Task: estimate the hybrid DFT (HSE06) result for barium metaniobate (#55).
Answer: calculated smallest valence-to-conduction band separation at the same k-point 4.73 eV, calculated band gap with SOC 4.14 eV, calculated density 5.60 g/cm^3 and formation energy with respect to competing phases -52 meV per atom
In the lab, BaNb2O6 (phase not stated) shows a density of 5.44 g/cm³. In the lab, BaNb2O6 (C2221) shows a band gap of 3.84 eV (powder, diffuse reflectance) and a band gap of 3.77 eV (powder, diffuse reflectance).

Q: What does hybrid DFT (HSE06) give for RaCu2GeS4 (P3121)?
A: The magnetic moment is 0.0 μB per atom.

Task: estimate the r²SCAN+rVV10 result for NiPt2Te2 (Ibam).
Answer: magnetic moment 0.0 μB per atom

Task: estimate the TASK result for wolframite-type scandium orthotantalate.
Answer: calculated energy difference ΔE_g between the smallest direct and fundamental band gaps in TASK 0.00 eV